Simulation summary

At the DFT-r2SCAN level, monoclinic GeSi<sub>11</sub> (Cm) shows a ΔE<sub>f</sub> of 0.02 eV/atom. According to DFT-PBEsol, tetragonal AlN<sub>2</sub>Ni<sub>6</sub>Tl (P4/mmm) (+2.25% biaxial strain in the (001) plane) has a mean density of states in a window of roughly ±0.2 eV centred on E<sub>F</sub> of 0.569 states/eV per atom, an E(ε) − E(0) of 10.14 meV atom⁻¹ and a direction-averaged in-plane stress σ<sub>ip</sub> (positive for tension) of 6.546 GPa. According to DFT (LDA), Mo2S2TeSe (P3m1) (-0.5% uniaxial strain along [11-20]) has a calculated minimum vertical band gap of 0.973 eV. At the DFT-PBEsol level, trigonal Br<sub>2</sub>CaH<sub>12</sub>O<sub>6</sub> (P321) (-1% uniaxial strain along [0001]) shows a low-frequency dielectric constant of 7.9. At the HSE06@PBE level, Na2CdSe2O6 (R-3m) shows a calculated VBM–CBM gap of 5.40 eV. At the DFT-r2SCAN level, AuAg12In3 (Pmmm) (+0.8% uniaxial strain along [010]) shows a lattice constant a of 4.162 Å, a b-axis length of 5.960 Å, a unit cell dimension c of 11.72 Å, a ρ of 10.49 g/cc, an average distance from each atom to its closest neighbor of 2.913 Å and a distance from silver to the closest atom in its first coordination shell of 2.877 Å. At the PET-OMAD-S (machine-learned potential) level, tetragonal CsF<sub>4</sub>LiZn (P4/mmm) (at 8 GPa) shows an atomic volume of 13.9 Å³/atom. At the r2SCAN+rVV10 level, tetragonal GaN<sub>4</sub>Sr<sub>2</sub>Ta (P4mm) shows a calculated VBM–CBM gap of 1.21 eV. At the DFT-PBEsol level, NbTaSi (Ima2) (on the lattice of HfTaSi) shows a mean density of states in a window of roughly ±0.2 eV centred on E<sub>F</sub> of 0.649 states/eV per atom. According to DFT-PBE, TaNb2Fe9 (P63mc) has an atomic volume of 12.8 Å³/atom. At the DFT-PBE level, tetragonal lead titanate (+2.4% uniaxial strain along [100], other dimensions held) shows an average distance from each atom to its closest neighbor of 1.997 Å, a distance from oxygen to the closest atom in its first coordination shell of 1.739 Å and a distance from O to its farthest first-shell neighbor of 2.030 Å. At the DFT-PBE level, FeAs (F-43m) (remark: without LO-TO splitting) shows a highest Γ-point phonon frequency of 320 cm^-1. According to DFT-r2SCAN, monoclinic NbO<sub>4</sub>V (P2<sub>1</sub>) (spins alternating (001) planes) (remark: doubtful: it includes the strain energy of another functional's geometry) has an energy difference E − E<sub>FM</sub> (reference initialized as FM) of 45.11 meV per V atom. According to DFT (LDA), monoclinic MgO<sub>4</sub>Zn<sub>3</sub> (Cc) (-1% biaxial strain in the (001) plane) has an atomic volume of 11.3 Å³/atom. According to LDA (VWN), rhombohedral MgSe<sub>2</sub>Zn (R3m) has a directional harmonic mean hole mass ⟨1/m<sub>h</sub>*⟩⁻¹ of 0.293 mₑ. According to DFT-PBE, rhombohedral LaO<sub>6</sub>ScY<sub>2</sub> (R3) (+1% uniaxial strain along [11-20]) has an E(ε) − E(0) of 0.776 meV atom⁻¹ and a uniaxial normal stress (compression negative) of 1.799 GPa. At the DFT-PBEsol level, tetragonal Pb<sub>2</sub>ZrTiO<sub>6</sub> (PZT 50/50) (I4mm) (remark: doubtful: it includes the strain energy of another functional's geometry) shows an energy relative to the ordered Pmm2 structure of 6.480 meV atom⁻¹. According to DFT-r2SCAN, TaTiN2 (P4/mmm) (+2.4% biaxial strain in the (001) plane, other dimensions held) has a mean density of states in a window of roughly ±0.2 eV centred on E<sub>F</sub> of 0.452 states/eV per atom, a Fermi-surface average of v<sub>F</sub> of 8.253 10⁵ m/s, an E(ε) − E(0) of 27.74 meV atom⁻¹ and a direction-averaged in-plane stress σ<sub>ip</sub> (positive for tension) of 17.23 GPa. According to PW91, tetragonal N<sub>2</sub>NbV (P4/mmm) has a mean density of states in a window of roughly ±0.2 eV centred on E<sub>F</sub> of 0.719 states/eV per atom and a Fermi-surface average of v<sub>F</sub> of 4.760 10⁵ m/s. At the DFT-PBEsol level, IrSbTe (Pca21) shows a minimum optical phonon frequency ω<sub>min</sub> at the Γ point (imaginary modes negative) of 90.47 cm^-1. According to PET-MAD-S 1.6 (machine-learned potential), trigonal BiCuS<sub>2</sub> (P3m1) (at 2 GPa) has an atomic volume of 22.6 Å³/atom. When BiCuS2 (Pnma) at ambient pressure is measured, the volume is 21.81 Å³/atom (diffraction). According to PET-MAD-S 1.6 (machine-learned potential), SnSi3C2Ge2 (P3m1) (remark: without LO-TO splitting) has a highest Γ-point phonon frequency of 825 cm^-1. According to PET-OMat-S (machine-learned potential), monoclinic GeO<sub>4</sub>Si (P2<sub>1</sub>) (-0.5% biaxial strain in the (001) plane) (remark: without LO-TO splitting) has a highest Γ-point phonon frequency of 1132 cm^-1. According to DFT-PBEsol, trigonal Al<sub>2</sub>Ga<sub>3</sub>N<sub>6</sub>Sb (P3m1) has a ρ of 5.441 g/cc, an average distance from each atom to its closest neighbor of 1.946 Å, a lattice constant a of 3.172 Å, a unit cell dimension c of 16.42 Å and an avg. NN distance at the Sb site (4 neighbors) of 2.286 Å. At the PET-MAD-S 1.6 (machine-learned potential) level, monoclinic HfNW (Cm) shows a ΔE<sub>f</sub> of -0.86 eV/atom. At the DFT-r2SCAN level, V2GeO4F2 (Pnma) (+1% biaxial strain in the (100) plane) shows a distance from V to its farthest first-shell neighbor of 2.023 Å and a strain perpendicular to the (100) plane of -1.850 %. According to DFT-r2SCAN, cubic BSb (boron antimonide) (F-43m) has an atomic volume of 18.2 Å³/atom. At the rigid-ion Morse (force field) level, orthorhombic Ba<sub>4</sub>CaO<sub>15</sub>Zr<sub>5</sub> (Cmmm) (+2% uniaxial strain along [001]) shows an E(ε) − E(0) of 5.956 meV atom⁻¹ and a uniaxial normal stress (compression negative) of 6.307 GPa. At the DFT-PBEsol level, tetragonal NaPZn (P4/nmm) shows a lattice constant a of 4.008 Å, a unit cell dimension c of 6.847 Å, a ρ of 3.604 g/cc, an average distance from each atom to its closest neighbor of 2.637 Å, a distance from phosphorus to the closest atom in its first coordination shell of 2.474 Å and a distance from P to its farthest first-shell neighbor of 2.474 Å. When it is measured, a = 4.066 Å. According to DFT (LDA), NaLiSe (P4/nmm) has an atomic volume of 20.7 Å³/atom. According to DFT-PBE, cubic Li<sub>2</sub>PtSb (F-43m) has a ρ of 8.537 g/cc, an average distance from each atom to its closest neighbor of 2.754 Å, a lattice constant a of 6.361 Å and an avg. NN distance at the Sb site (8 neighbors) of 2.754 Å. According to PW91, a sheet of BiSb3Te6 has a calculated VBM–CBM gap of 0.77 eV.